Task: estimate the DFT-r2SCAN result for cubic magnesium germanide (remark: without LO-TO splitting).
Answer: highest zone-center phonon frequency 264 cm⁻¹

Q: What does DFT-r2SCAN give for Bi1 Ca4 O1 Sb1 [I4mm]?
A: The formation energy is -1.80 eV per atom.

Q: What does GFN1-xTB (tight binding) give for Si2 Sn1 [P3m1] (-3.6% isotropic strain within the (0001) plane)?
A: The volume is 24.2 Å³ per atom.

Task: estimate the rev-vdW-DF2 result for Ge2 Te5 Ti2 [P3̄m1] (+1.5% isotropic strain within the (112̄0) plane).
Answer: strain normal to the (11-20) plane -0.816 %

Q: What does PBE+D3(BJ) give for B5 Ga1 N3 Sb3 [C2]?
A: The theoretical band gap is 0.42 eV.

Task: estimate the DFT (LDA) result for ordered In₀.₅Ga₀.₅S [P6̄m2] (lattice fixed to that of InGaSe₂).
Answer: theoretical smallest direct gap 0.456 eV

Q: What does DFT-PBE give for Sn2SeTe [R-3m] (on the lattice of Pb2SeTe) (remark: without LO-TO splitting)?
A: The highest zone-center phonon frequency is 114 cm⁻¹.

Q: What does DFT-PBE give for Y3AlO6 [Cm]?
A: The formation energy is -3.34 eV per atom.

Q: What does DFT-r2SCAN give for ordered Rb₀.₆Na₀.₄Br [I4/mmm]?
A: The hole mass (harmonic mean over directions) is 1.724 m_e.

Task: estimate the DFT (LDA) result for Nb1 S6 Sb1 Sr1 [P312] (-3% uniaxial strain parallel to [0001]).
Answer: energy relative to the unstrained cell 2.278 meV/atom and uniaxial stress, positive in tension -0.897 GPa

Task: estimate the r2SCAN+SOC result for Ba2 O6 Ti1 Zr1 [P4/mmm] (+2.4% isotropic strain within the (001) plane).
Answer: theoretical band gap 2.53 eV
In the lab, unstrained Ba2 O6 Ti1 Zr1 (alloy, Pm-3m) shows a band gap of 3.3 eV (diffuse reflectance).

Task: estimate the vdW-DF-C09 result for cubic SZO.
Answer: formation energy -3.60 eV per atom
When SrZrO3 (Pnma) is measured, the formation enthalpy is -422.6 kcal/mol (298 K).

Task: estimate the PET-OMAD-S (machine-learned potential) result for Mo1 N6 Nb5 [Amm2] (-2% uniaxial strain parallel to [010]).
Answer: volume 10.2 Å³ per atom

Task: estimate the HSE06@PBE result for ZnSnO2 [P4mm].
Answer: theoretical smallest direct gap 2.571 eV

Task: estimate the DFT-PBE result for As2 Mn1 Nd2 [Cmcm].
Answer: volume 23.8 Å³ per atom

Task: estimate the PBE+D3(BJ) result for Hf2ZrS5Te [P3m1].
Answer: lattice constant a 3.640 Å, lattice constant c 17.75 Å, density 6.002 g/cm³, mean distance to the nearest neighbour 2.578 Å, shortest distance from S to its first shell of neighbours 2.505 Å and longest distance from S to its first shell of neighbours 2.568 Å

Task: estimate the DFT-PBEsol result for C2 Co1 Lu2 Rh1 [Pmmm] (-1.5% isotropic strain within the (100) plane).
Answer: volume 14.0 Å³ per atom

Q: What does DFT-r2SCAN give for O6 Si2 Ti1 [C2]?
A: The theoretical band gap is 4.78 eV.

Q: What does DFT-PBEsol give for a nanosheet of Bi1 Sc1 Se2 Te1?
A: The mean distance to the nearest neighbour is 2.815 Å, the height between the outermost atoms is 6.712 Å, the lattice constant a is 4.043 Å and the mean distance from the Bi site to its 6 nearest neighbours is 3.021 Å.

Task: estimate the DFT-r2SCAN result for Cd1 Se1 Sn1 Te1 [Pm].
Answer: density of states within about 0.2 eV of the Fermi level 0.162 states/eV per atom

Task: estimate the DFT-PBEsol result for Fe3 Ni8 Pt1 [Pmmm] (+3% biaxial strain parallel to (100), zero out-of-plane strain).
Answer: mean distance to the nearest neighbour 2.510 Å, shortest distance from Ni to its first shell of neighbours 2.502 Å and longest distance from Ni to its first shell of neighbours 2.638 Å

Task: estimate the DFT-PBEsol result for MgCdSn2O6 [R3].
Answer: hole mass (harmonic mean over directions) 2.193 m_e

Task: estimate the PET-OMAD-S (machine-learned potential) result for Cd1 Hg1 Te4 Zn2 [R3m].
Answer: bulk modulus 44 GPa

Task: estimate the DFT (LDA) result for Hf2 S6 Ti1 [C2/m] (+2% isotropic strain within the (001) plane).
Answer: hole mass (harmonic mean over directions) 0.665 m_e, energy relative to the unstrained cell 8.798 meV/atom and mean in-plane stress, positive in tension 3.489 GPa

Task: estimate the DFT-PBEsol result for ordered Ga₀.₇₅In₀.₂₅Sb [P3m1] (remark: without LO-TO splitting).
Answer: highest zone-center phonon frequency 210 cm⁻¹

Q: What does DFT-PBE give for ordered AlP₀.₅As₀.₅ [P4̄m2] (+1% uniaxial strain parallel to [110])?
A: The energy relative to the unstrained cell is 0.542 meV/atom and the uniaxial stress, positive in tension is 0.805 GPa.

Q: What does rSCAN give for FeCrSi2 [P21] (+3% uniaxial strain along [100])?
A: The net magnetic moment is 0.46 μB per atom.

Task: estimate the BLYP result for β-silicon nitride (initially P63/m).
Answer: theoretical band gap 4.17 eV
Experiment gives Si3N4 (amorphous) a band gap of 5.0 eV (stoichiometric).

Task: estimate the TPSS result for Cd6 Mo1 [Fm3̄m].
Answer: net magnetic moment 0.03 μB per atom

Task: estimate the DFT-PBE result for HfGeO₄ (hafnium germanate) [Pnc2].
Answer: density 8.013 g/cm³, mean distance to the nearest neighbour 1.894 Å, lattice constant a 4.968 Å, lattice constant b 4.798 Å and lattice constant c 5.479 Å

Q: What does WC give for Ca2 O6 Sn1 Ti1 [P4mm] (lattice fixed to that of Pb₂TiSnO₆) (remark: doubtful)?
A: The hole mass (harmonic mean over directions) is 1.609 m_e.

Task: estimate the PET-MAD-S 1.6 (machine-learned potential) result for ordered MgSe₀.₂₅Te₀.₇₅ [P3m1] (-1.5% isotropic strain within the (0001) plane).
Answer: volume 31.2 Å³ per atom